When Sn$_2$Li$_4$Se$_3$STe$_2$ [P1, no. 1] is calculated with hybrid DFT (HSE06), the cell volume per atom is 27 Å^3/atom.
When Zn$_4$Au$_2$Pt$_3$Rh$_3$ [I4/mmm, no. 139] (-1.6% uniaxial deformation along [001]) is calculated with SevenNet-0 (machine-learned potential), the lowest zone-centre optic mode frequency (negative when imaginary) is 57.82 cm-1.
We ran PET-OMAD-S (machine-learned potential) on Pd$_4$VW [P4/mmm, no. 123] and found that its single-crystal elastic constant C44 is 103.1 GPa, its Poisson's ratio (Hill) is 0.318, its longitudinal wave velocity of the polycrystalline aggregate is 5.063 km/s, its transverse sound velocity v$_t$ of the polycrystalline aggregate is 2.618 km/s and its θ$_D$ from elastic constants is 358.7 K.
When Lu$_2$BrClI$_4$ [Pm, no. 6] is calculated with rVV10, the cell volume per atom is 35 Å^3/atom.
When TaLaBa$_2$O$_6$ [C2/m, no. 12] (under 10 GPa pressure) is calculated with PET-MAD-S 1.6 (machine-learned potential) (remark: without LO-TO splitting), the highest Γ-point phonon frequency is 826 cm-1.
We ran DFT (r2SCAN) on stannic selenide (SnSe$_2$) [I-42d, no. 122] and found that its cell volume per atom is 32 Å^3/atom. Measurements on SnSe2 (P-3m1) find a volume of 25.64 Å³/atom (diffraction).
We ran DFT (r2SCAN) on manganese diantimonide (MnSb$_2$) [I4/mcm, no. 140] and found that its magnetization M is 1.1 Bohr magnetons per atom.
We ran DFT (r2SCAN) on GaAlN$_2$ [P3m1, no. 156] (periodic 1/1 multilayer) and found that its highest zone-center phonon frequency of the computed cell is 720.1 cm-1.
We ran DFT-PBEsol on PdCo$_5$ [P-3m1, no. 164] (under 15 GPa pressure) and found that its computed band gap E$_g$ is 0.0 eV.
When alpha-cristobalite silicon(IV) oxide ((110)-plane biaxial strain: +2%) is calculated with PET-MAD-S 1.6 (machine-learned potential), the cell volume per atom is 15 Å^3/atom. Measurements on unstrained SiO2 (P41212) find a volume of 14.27 Å³/atom (296 K, diffraction).
When Nb$_2$Ta$_2$CN [Pm, no. 6] is calculated with DFT (r2SCAN), the ρ(300 K) is 19 μΩ-cm.
When Ru$_2$LaB$_2$ [Fddd, no. 70] is calculated with SevenNet-l3i5 (machine-learned potential), the heat of formation is -0.5 eV atom⁻¹.
When PtPd$_3$Te$_4$ [C2/m, no. 12] is calculated with PET-MAD-S 1.6 (machine-learned potential), the bulk modulus B is 94 GPa.
We ran DFT (LDA) on PtTiZr$_2$Si$_4$ [Pm, no. 6] and found that its computed band gap E$_g$ is 0.0 eV.
When GaPdPt$_2$ [Fmmm, no. 69] is calculated with DFT (r2SCAN), the ρ$_{calc}$ is 15.80 g cm⁻³, the average nearest-neighbor distance ⟨d$_{NN}$⟩ is 2.581 Å, the unit cell dimension a is 7.638 Å, the cell length b is 7.793 Å, the unit-cell edge length c is 7.997 Å and the mean distance between the gallium site and the 12 closest atoms is 2.770 Å.
We ran hybrid DFT (HSE06) on HgCd$_3$S$_3$Te [R3m, no. 160] and found that its heat of formation is -0.6 eV atom⁻¹.
We ran hybrid DFT (HSE06) on rock-salt cadmium(II) sulfide [Fm-3m, no. 225] ((110)-plane biaxial strain: -1%) and found that its cell volume per atom is 20 Å^3/atom. Measurements on unstrained CdS (F-43m) find a volume of 24.81 Å³/atom (diffraction).
We ran DFT (r2SCAN) on molybdenum diphosphide (MoP$_2$) [Cmc2$_1$, no. 36] and found that its density of states N(E) averaged over approximately E$_F$ ± 0.2 eV is 0.160 states/eV per atom.
We ran AM05 on MoPt2 [Immm] and found that its density of states N(E) averaged over approximately E$_F$ ± 0.2 eV is 0.607 states/eV per atom and its Fermi-surface average of v$_F$ is 5.365 10⁵ m/s.
We ran hybrid DFT (HSE06) on AlMoTi$_2$C$_2$ [P3m1, no. 156] (remark: doubtful: it includes the strain energy of another functional's geometry) and found that its heat of formation is -0.7 eV atom⁻¹.
We ran DFT (r2SCAN) on Zr8Sn3Ge [P422] (remark: without LO-TO splitting) and found that its highest Γ-point phonon frequency is 254 cm-1.
We ran hybrid DFT (HSE06) on CuRu$_2$Nb$_3$ [P4/mmm, no. 123] and found that its density of states N(E) averaged over approximately E$_F$ ± 0.2 eV is 0.739 states/eV per atom.
When Pt$_3$BaB$_2$ [P6/mmm, no. 191] (using the BaRh$_3$B$_2$ cell parameters) is calculated with TM, the density of states N(E) averaged over approximately E$_F$ ± 0.2 eV is 0.536 states/eV per atom.
When ZrLaBa$_2$O$_6$ [C2/m, no. 12] (-2.4% uniaxial deformation along [010]) is calculated with hybrid DFT (HSE06), the computed band gap E$_g$ is 0.0 eV.
We ran DFT (r2SCAN) on Zn$_2$Cd$_3$SeTe$_4$ [R3m, no. 160] and found that its unit cell dimension a is 4.446 Å, its unit-cell edge length c is 54.73 Å, its ρ$_{calc}$ is 5.622 g cm⁻³ and its average nearest-neighbor distance ⟨d$_{NN}$⟩ is 2.675 Å.
We ran PET-MAD-S 1.6 (machine-learned potential) on Al$_2$B$_5$N$_6$P [R3m, no. 160] and found that its G$_H$ is 170.3 GPa, its aggregate Young's modulus Y (VRH) is 422.0 GPa, its single-crystal elastic constant C11 is 470.0 GPa, its single-crystal elastic constant C12 is 174.0 GPa, its single-crystal elastic constant C13 is 106.2 GPa and its single-crystal elastic constant C33 is 729.4 GPa.
We ran hybrid DFT (HSE06) on InAu [P6$_3$/mmc, no. 194] (remark: without LO-TO splitting) and found that its highest Γ-point phonon frequency is 149 cm-1.
We ran DFT (r2SCAN) on Y$_2$La$_2$O$_4$TeSe [Amm2, no. 38] ((001)-plane biaxial strain: -2%) and found that its largest Y–ligand distance in the first coordination shell is 2.228 Å and its out-of-plane strain ε$_⊥$ for the (001) orientation is 1.256 %.
When MgSO4 [Pmn21] is calculated with hybrid DFT (HSE06), the unit cell dimension a is 5.924 Å, the cell length b is 4.723 Å, the unit-cell edge length c is 4.645 Å, the ρ$_{calc}$ is 3.076 g cm⁻³ and the average nearest-neighbor distance ⟨d$_{NN}$⟩ is 1.568 Å. Measurements on MgSO4 (orthorhombic) find a density of 2.93 g/cm³ (observed density).
We ran r²SCAN+D3(BJ)-ATM on Hg$_3$SeTe$_2$ [I-4m2, no. 119] and found that its cell volume per atom is 33 Å^3/atom.
When SnHgCu$_2$STe$_2$Se [Cm, no. 8] is calculated with PET-OMat-S (machine-learned potential), the bulk modulus B is 49 GPa.
When Ca3Ga2P4 [C2/c] is calculated with DFT-PBEsol (remark: doubtful), the mean clamped-ion dielectric constant is 10.26 and the direction-averaged n(0) is 3.204.